Simulation summary

Crystal & Space group & Case & experimental value & Method & Remark & Result \\
\hline
AgCs2SbI6 & P4/mmm, no. 123 & - & - & PBE & doubtful & C44 4.78 GPa; Voigt-Reuss-Hill Poisson ratio ν_VRH 0.296; isotropic aggregate V_P 2.193 km/s; S-wave velocity of the polycrystalline material 1.180 km/s; θ_D from elastic constants 109.8 K \\
GaInO3 & R32, no. 155 & - & - & MACE-MPA-0 (machine-learned potential) & - & C44 66.25 GPa; Voigt-Reuss-Hill Poisson ratio ν_VRH 0.318; isotropic aggregate V_P 6.346 km/s; S-wave velocity of the polycrystalline material 3.280 km/s; θ_D from elastic constants 483.6 K \\
MoHfN & P3m1, no. 156 & - & - & PET-OMAD-S (machine-learned potential) & - & C44 67.90 GPa; Voigt-Reuss-Hill Poisson ratio ν_VRH 0.323; isotropic aggregate V_P 5.427 km/s; S-wave velocity of the polycrystalline material 2.775 km/s; θ_D from elastic constants 390.1 K \\
TaW2N3 & P-6m2, no. 187 & - & - & SevenNet-0 (machine-learned potential) & - & C44 48.29 GPa; Voigt-Reuss-Hill Poisson ratio ν_VRH 0.383; isotropic aggregate V_P 5.646 km/s; S-wave velocity of the polycrystalline material 2.462 km/s; θ_D from elastic constants 377.4 K \\
Cu & Fm-3m, no. 225 & - & C44 = 75.4 GPa (cubic, single crystal, 298 K) & TPSS & - & C44 96.87 GPa \\
Fe3Ge2 & P-6m2, no. 187 & - & - & r2SCAN & doubtful & C44 35.25 GPa; Voigt-Reuss-Hill Poisson ratio ν_VRH 0.329; isotropic aggregate V_P 5.257 km/s; S-wave velocity of the polycrystalline material 2.651 km/s; θ_D from elastic constants 369.3 K \\
PbSiGe2 & R3m, no. 160 & - & - & SevenNet-0 (machine-learned potential) & doubtful: it relaxed to a cell whose proportions differ from the given one's by over 8% & C44 8.27 GPa; Voigt-Reuss-Hill Poisson ratio ν_VRH 0.400; isotropic aggregate V_P 3.041 km/s; S-wave velocity of the polycrystalline material 1.244 km/s; θ_D from elastic constants 138.6 K \\
Au3Co3Fe2 & P-4m2, no. 115 & - & - & EAM (force field) & - & C44 68.90 GPa \\
ordered CuIn0.5Al0.5O2 & P-3m1, no. 164 & - & - & SevenNet-l3i5+D3(BJ) (machine-learned potential) & - & C44 25.16 GPa \\
InLiCs2I6 & P4/mmm, no. 123 & - & - & PET-MAD-S 1.6 (machine-learned potential) & - & C44 5.62 GPa \\
TaAu & P4/mmm, no. 123 & - & - & CHGNet 0.3.0 (machine-learned potential) & - & C44 42.67 GPa; Voigt-Reuss-Hill Poisson ratio ν_VRH 0.441; isotropic aggregate V_P 3.460 km/s; S-wave velocity of the polycrystalline material 1.124 km/s; θ_D from elastic constants 146.1 K \\
VNbLa2O8 & I-4, no. 82 & - & - & SevenNet-0 (machine-learned potential) & - & C44 32.70 GPa; Voigt-Reuss-Hill Poisson ratio ν_VRH 0.363; isotropic aggregate V_P 5.418 km/s; S-wave velocity of the polycrystalline material 2.511 km/s; θ_D from elastic constants 347.8 K \\
ordered BiTe0.5Se0.5 & P3m1, no. 156 & - & - & GFN1-xTB (tight binding) & - & C44 24.47 GPa \\
B2 AlNi & Pm-3m, no. 221 & - & C44 = 116 GPa, Poisson's ratio = 0.313 (polycrystal, 295 K) & PBE & - & C44 117.9 GPa; Voigt-Reuss-Hill Poisson ratio ν_VRH 0.308; isotropic aggregate V_P 6.583 km/s; S-wave velocity of the polycrystalline material 3.467 km/s; θ_D from elastic constants 502.5 K \\
CuGeSTe & R3m, no. 160 & - & - & PET-OMat-S (machine-learned potential) & - & C44 25.57 GPa; Voigt-Reuss-Hill Poisson ratio ν_VRH 0.378; isotropic aggregate V_P 3.835 km/s; S-wave velocity of the polycrystalline material 1.698 km/s; θ_D from elastic constants 210.2 K \\
AuIn4Sb5 & R3m, no. 160 & - & - & PET-OMat-S (machine-learned potential) & - & C44 5.72 GPa; Voigt-Reuss-Hill Poisson ratio ν_VRH 0.393; isotropic aggregate V_P 2.960 km/s; S-wave velocity of the polycrystalline material 1.243 km/s; θ_D from elastic constants 127.9 K \\
ordered AlP0.5As0.5 & P-4m2, no. 115 & on the lattice of Ga2PAs & - & GFN1-xTB (tight binding) & - & C44 37.11 GPa; Voigt-Reuss-Hill Poisson ratio ν_VRH 0.233; isotropic aggregate V_P 5.468 km/s; S-wave velocity of the polycrystalline material 3.227 km/s; θ_D from elastic constants 373.5 K \\
BiHgO2 & P6_3/mmc, no. 194 & - & - & SevenNet-l3i5 (machine-learned potential) & - & C44 7.95 GPa \\
MgGeN2 & R3m & - & - & PW91 & - & C44 52.42 GPa \\
ordered W0.25Mo0.75S2 & P-6m2, no. 187 & - & - & PET-OMat-S+D3(BJ) (machine-learned potential) & - & C44 12.86 GPa; Voigt-Reuss-Hill Poisson ratio ν_VRH 0.240 \\
Hf6AlSiC4 & P-6m2 & - & - & MACE-MPA-0 (machine-learned potential) & - & C44 124.3 GPa; Voigt-Reuss-Hill Poisson ratio ν_VRH 0.232; isotropic aggregate V_P 5.678 km/s; S-wave velocity of the polycrystalline material 3.356 km/s; θ_D from elastic constants 449.5 K \\
ZnSiN2 & R3m, no. 160 & - & - & PET-OMAD-S+D3(BJ) (machine-learned potential) & - & C44 74.00 GPa \\
rock-salt HfN & Fm-3m & - & C44 = 150 GPa (295 K, neutron scattering), Poisson's ratio = 0.28 (sound velocity), Debye temperature = 291 K (NaCl type, 298 K, diffraction, X-ray Debye-Waller factors) & BLYP & - & C44 108.8 GPa; Voigt-Reuss-Hill Poisson ratio ν_VRH 0.264; isotropic aggregate V_P 5.734 km/s; S-wave velocity of the polycrystalline material 3.247 km/s; θ_D from elastic constants 468.3 K \\
ordered LiTa0.5Nb0.5Se3 & P4/m, no. 83 & - & - & SevenNet-l3i5 (machine-learned potential) & - & C44 6.52 GPa \\
ordered HgSe0.5Te0.5 & P3m1, no. 156 & - & - & PBEsol & doubtful & C44 11.19 GPa; Voigt-Reuss-Hill Poisson ratio ν_VRH 0.372; isotropic aggregate V_P 2.796 km/s; S-wave velocity of the polycrystalline material 1.261 km/s; θ_D from elastic constants 133.8 K \\
Al2CuNi2 & P3m1, no. 156 & - & - & MACE-MPA-0 (machine-learned potential) & - & C44 49.40 GPa; Voigt-Reuss-Hill Poisson ratio ν_VRH 0.305; isotropic aggregate V_P 5.857 km/s; S-wave velocity of the polycrystalline material 3.102 km/s; θ_D from elastic constants 432.8 K \\
Ba4KSb3O & I4/mcm, no. 140 & - & - & SevenNet-0 (machine-learned potential) & - & C44 11.08 GPa; Voigt-Reuss-Hill Poisson ratio ν_VRH 0.292; isotropic aggregate V_P 2.560 km/s; S-wave velocity of the polycrystalline material 1.389 km/s; θ_D from elastic constants 138.1 K \\
FeSc2Hf & P4/mmm, no. 123 & - & - & PET-OMat-S (machine-learned potential) & - & C44 29.36 GPa; Voigt-Reuss-Hill Poisson ratio ν_VRH 0.329; isotropic aggregate V_P 4.199 km/s; S-wave velocity of the polycrystalline material 2.119 km/s; θ_D from elastic constants 264.3 K \\
AlInS3 & R-3, no. 148 & - & - & PET-OMAD-S (machine-learned potential) & - & C44 28.28 GPa; Voigt-Reuss-Hill Poisson ratio ν_VRH 0.320; isotropic aggregate V_P 5.772 km/s; S-wave velocity of the polycrystalline material 2.972 km/s; θ_D from elastic constants 368.6 K \\
Li3SrGaTe4 & P-43m & - & - & PBEsol & - & C44 8.25 GPa \\
Ga2InSb3 & P3m1, no. 156 & - & - & PET-OMat-S (machine-learned potential) & - & C44 19.13 GPa; Voigt-Reuss-Hill Poisson ratio ν_VRH 0.264; Vickers hardness (empirical model) 3.388 GPa; isotropic aggregate V_P 3.626 km/s; S-wave velocity of the polycrystalline material 2.054 km/s; θ_D from elastic constants 213.7 K \\
AlCo & Pm-3m, no. 221 & on the lattice of RuAl & unstrained AlCo (Pm-3m): Debye temperature = 630 K (calorimetric, adiabatic low-temperature calorimetry) & r2SCAN & - & C44 94.22 GPa; largest local magnetic moment (spin contribution) 0.505 μ_B; isotropic aggregate V_P 5.022 km/s; S-wave velocity of the polycrystalline material 3.265 km/s; θ_D from elastic constants 450.4 K \\